trigonal Hf₄BNS₂ (P-3m1, #164)
functional: PBEsol
remark: doubtful
density of states within about 0.2 eV of the Fermi energy: 0.118 states/eV per atom

trigonal Ga₂Al₄AsPSb₄ (P3m1, #156), -1.6% (0001) biaxial strain
functional: PBE
εzz (z normal to the (0001) plane): 0.785 %

monoclinic ordered Si₀.₇₅Ge₀.₂₅O₂ (C2, #5), at the lattice parameters of SnSi₃O₈
functional: PBEsol
remark: doubtful
average Ge-site bond length (4 nearest neighbors): 1.742 Å

Ti2CN (P4/mmm), +1% biaxial strain in the (001) plane
functional: LDA (VWN)
density of states at the Fermi energy: 0.324 states/eV per atom
mean carrier speed at the Fermi energy: 5.914 10⁵ m/s

rhombohedral CoCdZn₄O₆ (R3, #146)
functional: WC
magnetic moment per atom: 0.26 Bohr magnetons per atom

Sr2ZnMoO6 (Fm-3m), at 7.5 GPa
functional: GLLB-SC
theoretical band gap: 3.78 eV
expt.: Sr2ZnMoO6 (I4/m) at ambient pressure: band gap 2.7 eV (powder, diffuse reflectance)

orthorhombic Fe₄PtPdNi₂ (Pmm2, #25), -1.5% (100) biaxial strain
functional: PBEsol
longest Ni–X distance (X = first-shell neighbor): 2.597 Å
εzz (z normal to the (100) plane): 1.894 %

tetragonal zirconium trialuminide, -1% (001) biaxial strain
functional: r2SCAN
density of states within about 0.2 eV of the Fermi energy: 0.243 states/eV per atom
energy relative to the unstrained structure: 2.922 meV atom⁻¹
mean in-plane stress (negative in compression): -2.861 GPa